Simulation summary

formula & space group & case & functional & remark & result & measured \\
\hline
chalcopyrite CuGaTe$_2$ & - & - & GLLB-SC & - & hole mass (harmonic mean over directions) 0.166 m_e & CuGaTe2 (I-42d): hole mass 0.65 m_e (powder, doped, 300 K, density-of-states mass from measured Seebeck and Hall data) \\
orthorhombic Ag$_2$CuF$_4$ & Cmce & (001) in-plane biaxial strain of +0.5% & HSE06 hybrid DFT & - & largest spin moment on one atom 0.768 μB & - \\
FeGa2S4 & P-3m1 & spins ferromagnetic & rev-vdW-DF2 & - & formation energy -0.63 eV/atom & - \\
orthorhombic Be$_2$STe$_3$Zn$_2$ & Pmm2 & under 1 GPa pressure & HSE06 hybrid DFT & - & calculated smallest direct gap 2.364 eV; median energy of the optical transitions 6.197 eV & - \\
Mg6MnAs2 & P-62m & -1.5% uniaxial strain along [0001] & TPSS & - & volume 20.1 Å³/atom & - \\
rhombohedral CdS$_6$Zn$_5$ & R3 & uniaxial [11$\bar{2}$0] strain of +1.5% & HSE06 hybrid DFT & - & calculated smallest direct gap 3.041 eV; energy relative to the unstrained cell 1.094 meV/atom; uniaxial stress, positive in tension 1.266 GPa & - \\
tetragonal Al$_4$Ni$_5$W & P4/mmm & - & DFT (PBEsol) & without LO-TO splitting & highest zone-center phonon frequency 350 cm-1 & - \\
monoclinic CdMg$_2$SeTe$_3$Zn & Pm & - & DFT (PBEsol) & - & formation energy -0.66 eV/atom & - \\
CoNi5Si3 & Amm2 & - & r2SCAN meta-GGA & - & density 7.585 g/cm³; mean distance to the nearest neighbour 2.320 Å; lattice constant a 2.685 Å; lattice constant b 11.10 Å; lattice constant c 6.414 Å; mean distance from the Co site to its 4 nearest neighbours 2.269 Å & - \\
orthorhombic MgPbSe$_2$ & Pmmn & - & HSE12s & - & calculated band gap 1.53 eV & - \\
Hg2Cd4S3Se3 & P3m1 & +0.8% biaxial strain in the (0001) plane & GW (G₀W₀@r²SCAN) & - & calculated smallest direct gap 0.784 eV & - \\
rhombohedral CuInSn & R$\bar{3}$m & - & WC & - & density of states within about 0.2 eV of the Fermi level 0.380 states/eV per atom & - \\
RbMgBiCl6 & P312 & at 3 GPa & HSE06 hybrid DFT & - & lattice constant a 6.769 Å; lattice constant c 6.362 Å; density 3.496 g/cm³; mean distance to the nearest neighbour 2.568 Å & - \\
monoclinic Al$_4$Au$_2$Cu & C2/m & under 1 GPa pressure & DFT (PBEsol) & - & density of states within about 0.2 eV of the Fermi level 0.285 states/eV per atom & - \\
Au5AgSb & P4/mmm & -1.5% biaxial strain in the (100) plane & DFT (PBEsol) & - & density of states within about 0.2 eV of the Fermi level 0.407 states/eV per atom; energy relative to the unstrained cell 2.386 meV/atom; mean in-plane stress, positive in tension -1.149 GPa & - \\
hexagonal LuNaTe$_2$ & P6$_3$/mmc & - & MACE-MPA-0 (machine-learned potential) & - & elastic constant C44 7.12 GPa; Poisson's ratio (Hill average) 0.277; longitudinal speed of sound in a polycrystal 2.770 km/s; transverse speed of sound in a polycrystal 1.540 km/s; elastic Debye temperature 161.2 K & - \\
tetragonal La$_3$Ni$_2$O$_6$ & I4/mmm & +2.4% equibiaxial strain in (001), other strain components zero & GAM & - & density of states within about 0.4 eV of the Fermi level 0.747 states/eV per atom & - \\
V11Mo & Immm & +0.75% uniaxial strain along [010] & r²SCAN+SOC & - & density of states within about 0.4 eV of the Fermi level 1.483 states/eV per atom & - \\
orthorhombic Ba$_2$CaS$_4$Sr & Imma & - & DFT (PBEsol) & - & formation energy -2.14 eV/atom & - \\
monoclinic MnSe$_4$Si & C2/m & (100) in-plane biaxial strain of -0.5% & rVV10 & - & net magnetic moment 0.47 μB/atom & - \\
hexagonal AsPdSr & P$\bar{6}$m2 & - & LDA (VWN) & - & calculated band gap 0.00 eV & - \\
rhombohedral CuF$_6$Pt & R$\bar{3}$ & under 4 GPa pressure & r2SCAN meta-GGA & doubtful & lattice constant c 13.73 Å; mean distance from the Cu site to its 6 nearest neighbours 1.973 Å & - \\
trigonal Cl$_6$CsInZn & P312 & - & DD-r²SCANH & - & calculated smallest direct gap 7.140 eV & - \\
triclinic C$_{10}$H$_6$F$_6$N$_2$O$_2$ & P$\bar{1}$ & under 6 GPa pressure & mTASK & - & calculated band gap 3.57 eV & - \\